* SrPd3PtAg (R3m): r²SCAN calculated bandgap energy 0.00 eV
* scheelite-type lutetium orthovanadate (I41/a), at 10 GPa: r²SCAN calculated bandgap energy 2.96 eV; vs lab value: LuVO4 (I41/amd) at ambient pressure: band gap = 3.79 eV (normal-incidence reflectance maximum)
* Ca5MgSSe5 (Cm): GW (G0W0@HSE06) calculated bandgap energy 4.06 eV
* La2Rh2Ag (P2/m), +2.4% biaxial strain in the (001) plane, other dimensions held: HSE12s calculated bandgap energy 0.00 eV
* tetragonal silicon disulfide (I-42d), +1.6% biaxial strain in the (001) plane: evGW0@r2SCAN calculated bandgap energy 4.94 eV
* Ba3OSe2 (P-3m1), on the lattice of Ba3OS2: LDA calculated bandgap energy 1.50 eV
* Pb5SeTe4 (R3m): r²SCAN calculated bandgap energy 0.75 eV
* MgScNO (P4/mmm), -1.2% uniaxial strain along [001]: DD-RSH-CAM calculated bandgap energy 2.37 eV
* Ba2CaSnTe4 (P2/m), on the lattice of Sr2CaSnTe4: HSE06 calculated bandgap energy 1.60 eV
* Zr2SSe2Te (Pm), +0.8% uniaxial strain along [001]: HSE06+D3(BJ) (remark: doubtful: the gap is so narrow that the bands may be crossed or inverted) calculated bandgap energy 0.09 eV
* ZrTiGe2O8 (Immm), at 2.5 GPa: DD-r2SCANH calculated bandgap energy 3.89 eV
* TaW2Mo (Pm): optB86b-vdW calculated bandgap energy 0.00 eV
* LaSeO (Cmce): LDA calculated bandgap energy 0.54 eV
* SnPbGe4S2Te4 (Cm), +1.5% biaxial strain in the (001) plane: HSE06 calculated bandgap energy 0.73 eV
* zinc-blende ZnS (F-43m): AK13 calculated bandgap energy 3.73 eV; vs lab value: band gap = 3.54 eV (zincblende, 300 K, direct)
* In2Se5S (P1): LDA calculated bandgap energy 0.33 eV
* Cs2RbIrCl6 (Fm-3m): HSE06 calculated bandgap energy 3.63 eV
* Mg2CdZn2S5 (I-4m2), -1.5% biaxial strain in the (001) plane: TASK calculated bandgap energy 4.01 eV
* TaIrGe (F-43m), +0.8% biaxial strain in the (110) plane: DD-PBE0 calculated bandgap energy 1.19 eV; vs lab value: unstrained TaIrGe (cubic half-Heusler (LiAlSi-type), F-43m): band gap = 1.64 eV (ceramic, 300 K, UV-vis diffuse reflectance)
* Zr5Mo (C2/m), +2.4% biaxial strain in the (001) plane: r2SCAN+D3(BJ)-ATM calculated bandgap energy 0.00 eV
* rhombohedral molybdenum disulfide: rVV10 calculated bandgap energy 0.83 eV
* BaCu2Al (R-3m): HSE06 calculated bandgap energy 0.00 eV
* HfNiGe (Pnma): vdW-DF3-opt2 calculated bandgap energy 0.00 eV
* ZrSi5N8 (F-43m): HSE06 calculated bandgap energy 4.53 eV